Computed values

formula & space group & measured & functional & volume [Å3/atom] \\
\hline
orthorhombic tin monosulfide & Pnma & volume 24.31 Å³/atom (diffraction) & vdW-DF-cx & 23.5 \\